Simulation summary

PbAl₇ (P4/mmm) was studied in optB86b-vdW (remark: doubtful), where its electronic DOS in a window of about ±0.2 eV centered on the Fermi energy equals 0.417 states/eV per atom. TiCu (P-6m2) (-2.4% biaxial strain in the (0001) plane) was studied in MACE-MPA-0 (machine-learned potential) (remark: without LO-TO splitting), where its maximum zone-center phonon frequency (no LO-TO splitting) equals 229 cm⁻¹. Experimentally, AlGa2N3 (alloy, P63mc) has a band gap of 4.09 eV (film, photoluminescence peak). AlGa₂N₃ (Imm2) (+1.5% (001) biaxial strain, out-of-plane dimension fixed) was studied in PBEsol, where its calculated electronic band gap equals 2.23 eV. Within r2SCAN, Sr₃Hf₂SnO₉ (P3̄m1) (remark: doubtful: it includes the strain energy of another functional's geometry) is found to have a formation energy per atom of -3.33 eV atom⁻¹. Within PBE, Ba₂TiNbO₆ (Fm3̄m) is found to have a formation energy per atom of -2.97 eV atom⁻¹. Within PBEsol, ordered Mg₀.₅Zn₀.₅O (R3̄m) (uniaxial [11̄00] strain of -2.4%, laterally clamped) is found to have a strain energy Es of 5.725 meV atom⁻¹ and a uniaxial stress (tension positive) of -8.020 GPa. Within HSE06@PBE, ordered Sn₀.₂₅Ge₀.₂₅Si₀.₅O₂ (Cmm2) is found to have a calculated electronic band gap of 4.36 eV. In the lab, LiPd2Sn (Fm-3m) shows a volume of 15.36 Å³/atom (diffraction). LiPd₂Sn (Fm3̄m) was studied in r2SCAN, where its cell volume per atom equals 15.7 Å3/atom. Within PBE, Ti₃Ir₃GeSi₂ (P6̄) (-2% isotropic strain within the (0001) plane) is found to have an electronic DOS in a window of about ±0.2 eV centered on the Fermi energy of 0.619 states/eV per atom. Within LDA, ordered In₀.₇₅Ga₀.₂₅Se (I4̄2m) (remark: without LO-TO splitting) is found to have a maximum zone-center phonon frequency (no LO-TO splitting) of 254 cm⁻¹. Pt₇NiGe₃Si₅ (Pm) (+1.2% isotropic strain within the (001) plane) was studied in PBEsol, where its lattice constant a equals 5.631 angstrom, its b equals 3.646 angstrom, its unit-cell parameter c equals 11.84 angstrom, its volumetric mass density equals 12.17 g cm⁻³, its average nearest-neighbor distance equals 2.418 angstrom and its shortest Pt–X distance (X in the first shell) equals 2.400 angstrom. Within PBEsol, NaAgHgTe₂ (P4̄m2) (remark: doubtful) is found to have an isotropic shear modulus μ (Hill approximation) of 12.53 GPa, a VRH Young's modulus of 33.94 GPa, an elastic stiffness c11 of 58.81 GPa, an elastic stiffness c12 of 24.20 GPa, an elastic stiffness c13 of 31.89 GPa and an elastic stiffness c33 of 56.59 GPa. Within PET-MAD-S 1.6 (machine-learned potential), LaYNi₂S₆ (P4/mmm) is found to have an elastic stiffness c11 of -25.70 GPa, an elastic stiffness c12 of 278.4 GPa, an elastic stiffness c13 of 73.74 GPa, an elastic stiffness c33 of 171.4 GPa and an elastic stiffness c44 of -10.53 GPa. Within LDA, TiNbGe₂ (Cmmm) is found to have an electronic DOS in a window of about ±0.2 eV centered on the Fermi energy of 0.543 states/eV per atom. Within HSE06@PBE, a sheet of Pb2SSe is found to have a calculated electronic band gap of 1.69 eV. Within PBE, V₅P₄Br₄ (Cm) (+2% (001) biaxial strain, out-of-plane dimension fixed) is found to have an electronic DOS in a window of about ±0.4 eV centered on the Fermi energy of 0.606 states/eV per atom, a strain energy Es of 4.218 meV atom⁻¹ and a mean biaxial stress (tension positive) of 1.793 GPa. Ti₃Ta₃C₄Si₂ (P3m1) was studied in SevenNet-0 (machine-learned potential), where its compression modulus equals 206 GPa. Within PBE, Cd2ZnTe3 (I-4m2) (-1% biaxial strain in the (001) plane) is found to have a cell volume per atom of 33.3 Å3/atom. Within PBEsol, CaC2 (I4/mmm) is found to have a calculated min. direct gap of 2.170 eV. Within r2SCAN, ZnTe (P6₃/mmc) is found to have an electronic DOS in a window of about ±0.2 eV centered on the Fermi energy of 0.234 states/eV per atom and an average electron speed at the Fermi level of 5.481 10⁵ m/s. TiVFe₂ (P4/mmm) (+3.6% uniaxial strain parallel to [001]) was studied in PBEsol, where its average Poisson strain equals -1.152 %. Within PW91, a 2D form of PtSe₂ (εyy = +2.4%, other strain components zero, y in-plane and ⊥ shortest lattice vector) (remark: doubtful) is found to have an electron effective mass m* of 0.29 mₑ. Within PET-MAD-S 1.6 (machine-learned potential), ordered Sn₁.₅Ge₀.₅C (P3m1) is found to have a cell volume per atom of 19.6 Å3/atom. PdPtSeTe (Pmm2) was studied in PBEsol, where its cell volume per atom equals 23.8 Å3/atom.